Q: What does DFT (PBE) give for Ni$_3$Sn$_4$ [No. 12] (-0.5% uniaxial strain along [010])?
A: The mean atomic volume is 18 Å³/atom.
When unstrained Ni3Sn4 (C2/m) is measured, the volume is 17.86 Å³/atom (diffraction).

Task: estimate the CHGNet 0.3.0 (machine-learned potential) result for Li$_5$CdAg$_6$Sn$_4$ [No. 42] (-1% uniaxial strain along [001]).
Answer: mean atomic volume 19 Å³/atom